Computed values

CoPtSn4 in P4/mmm; MACE-MPA-0 (machine-learned potential); V/N 21.6 Å^3/atom
Mg6CdSn in P4/mmm; LDA (remark: doubtful: the cell isn't fully relaxed); V/N 21.5 Å^3/atom
KAsO3 in Fd-3m; PET-OMat-S (machine-learned potential); V/N 12.7 Å^3/atom [experiment: KAsO3 (P21/c): volume = 17.39 Å³/atom (300 K, diffraction)]
Cs2FCl in R-3m, +1.2% biaxial strain in the (0001) plane; PBEsol; V/N 33.0 Å^3/atom
Li2CuNbO4 in P-6m2; PBEsol; V/N 11.4 Å^3/atom
HfSnSO in P3m1; SevenNet-0 (machine-learned potential) (remark: doubtful: it relaxed to a cell whose proportions differ from the given one's by over 8%); V/N 20.1 Å^3/atom
Bi3V3N8 in Pm, -2.4% uniaxial strain along [100]; PBE; V/N 16.6 Å^3/atom
AuSb4 in Ccce; PBEsol; V/N 26.1 Å^3/atom
Ru9Rh in P-6m2, -3% biaxial strain in the (0001) plane; GFN1-xTB (tight binding); V/N 13.5 Å^3/atom
alpha-PbO2-type TiO2, -1% [010] uniaxial strain; GFN1-xTB (tight binding); V/N 9.1 Å^3/atom [experiment: unstrained TiO2 (P42/mnm): volume = 10.41 Å³/atom (diffraction)]
Ag11CuSn4 in Amm2, (001) plane strained biaxially by +2.4%; PET-OMat-S (machine-learned potential); V/N 19.4 Å^3/atom
CuAlF4 in Cmmm; PBE+D3(BJ); V/N 12.1 Å^3/atom
face-centered cubic Cu, at a pressure of 9 GPa; PBE; V/N 11.4 Å^3/atom [experiment: Cu (Fm-3m) at ambient pressure: volume = 11.49 Å³/atom (180 K, diffraction)]
delafossite AgTaN2, (11-20) plane strained biaxially by +0.5%; r2SCAN; V/N 13.6 Å^3/atom
In6P5Sb in Cm, +1% [100] uniaxial strain; PBEsol; V/N 26.9 Å^3/atom
HfZr2TiO8 in Cm; PBEsol; V/N 13.4 Å^3/atom
Bi2Te3 in R-3m; PBE+D3; V/N 34.4 Å^3/atom [experiment: volume = 33.95 Å³/atom (diffraction)]
C11b WSi2; MACE-MPA-0 (machine-learned potential); V/N 13.5 Å^3/atom [experiment: volume = 13.48 Å³/atom (diffraction)]
PdPt3O3Te in Pm; r2SCAN; V/N 15.8 Å^3/atom
Pd3Nb2S8 in Pbam; PET-OMat-S+D3(BJ) (machine-learned potential); V/N 19.2 Å^3/atom
Sn2Zn3O5 in Imm2; PBEsol; V/N 15.1 Å^3/atom
stannite-type Cu2FeSnSe4, (001) plane strained biaxially by +0.5%; SevenNet-l3i5 (machine-learned potential); V/N 23.6 Å^3/atom
Li3TaSe2Te2 in Cm; PBEsol; V/N 32.3 Å^3/atom
Cu6FeGeS8 in F-43m, -1.6% biaxial strain in the (001) plane; PET-OMat-S (machine-learned potential); V/N 17.7 Å^3/atom
NaLiSe2 in P-6m2; PET-OMAD-S+D3(BJ) (machine-learned potential); V/N 20.5 Å^3/atom
MoP in P63/mmc; MACE-MPA-0 (machine-learned potential); V/N 14.2 Å^3/atom [experiment: MoP (P-6m2): volume = 14.35 Å³/atom (diffraction)]
LiAuF6 in R-3, (0001) plane strained biaxially by +0.8%; SevenNet-0 (machine-learned potential); V/N 13.5 Å^3/atom
Sc in Im-3m; PBEsol; V/N 23.9 Å^3/atom [experiment: Sc (P63/mmc): volume = 24.97 Å³/atom (diffraction)]
NiZnInSb in P3m1, (0001) plane strained biaxially by +1%; PBE; V/N 20.1 Å^3/atom
2H-SiGe; r2SCAN; V/N 21.3 Å^3/atom
vacancy-ordered double perovskite Cs2TeI6; PBEsol; V/N 43.5 Å^3/atom
CaB6 in Pm-3m; MACE-MPA-0+D3(BJ) (machine-learned potential); V/N 9.8 Å^3/atom [experiment: volume = 10.21 Å³/atom (diffraction)]